Computed values

## CaIn2O4 (calcium indium oxide) [P4122]
r2SCAN results
volumetric mass density: 5.66 g/cm3
cohesive energy (E_coh): 4.81 eV atom⁻¹

## Zr4Fe7Si [Pnnm]
r2SCAN results
formation energy: -0.32 eV atom⁻¹

## Re3Ni2Ir [Pmma]
r2SCAN results
formation energy: -0.09 eV atom⁻¹

## cubic SrTiO3 [Pm-3m]
r2SCAN+U+rVV10 results
volume per atom: 11.9 Å³ per atom
expt.: volume = 11.91 Å³/atom (diffraction)

## CdSnF6 [Pn-3]
r2SCAN+rVV10 results
energy gain upon hole self-trapping: 1.35 eV
separation between the STH level and the top of the valence band: 3.62 eV

## YHfN2 [R-3m]
r2SCAN results
volume per atom: 12.9 Å³ per atom

## MgIn8 [I4/mmm]
LDA results
formation energy: -0.03 eV atom⁻¹

## HfO2 (hafnium dioxide) [Pbca]
r2SCAN results
volumetric mass density: 8.93 g/cm3
E_hull (compound itself excluded from the hull): 44 meV per atom
cohesive energy (E_coh): 7.77 eV atom⁻¹
expt.: HfO2 (phase not stated): density = 10.2 g/cm³, cohesive energy = 7.815 eV per atom (heats of formation)

## Nd5NSe4 [R-3m]
r2SCAN results
shear elastic modulus: 45 GPa
modulus of elasticity in tension: 115 GPa

## cubic barium yttrium tantalate
r2SCAN results
volumetric mass density: 7.03 g/cm3
E_hull (compound itself excluded from the hull): -84 meV per atom
cohesive energy (E_coh): 6.80 eV atom⁻¹

## NiP [Pbca], (001) surface
r2SCAN results
r2SCAN E_ads(H2S, molecular): -0.42 eV

## PrErS3 [P21/m], (10-3) face
r2SCAN results
surface energy σ: 0.69 J/m^2